Q: What does AM05 give for CdHgS<sub>2</sub> (Cm, No. 8) (+1% axial strain in the [100] direction)?
A: The average volume per atom is 25.5 Å^3/atom.

In the lab, IrO2 (P42/mnm) shows a volume of 10.68 Å³/atom (diffraction).
Task: estimate the LAK result for IrO<sub>2</sub> (P4<sub>2</sub>/mnm, No. 136).
Answer: average volume per atom 11.1 Å^3/atom

In experiments on NbO2 (I41/a), the volume is 11.72 Å³/atom (diffraction).
Q: What does DFT-PBE give for rutile NbO2 (P42/mnm)?
A: The average volume per atom is 12.0 Å^3/atom.

Task: estimate the MACE-MPA-0 (machine-learned potential) result for Sn<sub>5</sub>S<sub>2</sub>SeTe<sub>2</sub> (I4mm, No. 107).
Answer: average volume per atom 29.4 Å^3/atom

Task: estimate the DFT-PBEsol result for CuAu-I-type Ga<sub>2</sub>SbAs.
Answer: average volume per atom 25.6 Å^3/atom

Task: estimate the DFT-PBEsol result for WMo<sub>2</sub>Si<sub>6</sub> (C222, No. 21).
Answer: average volume per atom 13.2 Å^3/atom

Q: What does PET-OMAD-S (machine-learned potential) give for PtCuSn<sub>2</sub> (Pnnm, No. 58) (biaxially strained by -1.5% in the (001) plane)?
A: The average volume per atom is 18.9 Å^3/atom.

In the lab, GaInO3 (P63/mmc) shows a volume of 11.42 Å³/atom (diffraction).
Task: estimate the CHGNet 0.3.0+D3(BJ) (machine-learned potential) result for GaInO<sub>3</sub> (R3c, No. 161).
Answer: average volume per atom 11.2 Å^3/atom

Task: estimate the GFN1-xTB (tight binding) result for GaB<sub>3</sub>N<sub>2</sub>P<sub>2</sub> (Imm2, No. 44).
Answer: average volume per atom 14.0 Å^3/atom

Q: What does SevenNet-0 (machine-learned potential) give for TiReGe (P-62m, No. 189) (+1% axial strain in the [11-20] direction)?
A: The average volume per atom is 15.1 Å^3/atom.

Task: estimate the GFN1-xTB (tight binding) result for B2NP (Cm).
Answer: average volume per atom 9.8 Å^3/atom

Task: estimate the vdW-DF-C09 result for wurtzite GaSb (P63mc) (+1% biaxial strain in the (0001) plane).
Answer: average volume per atom 29.8 Å^3/atom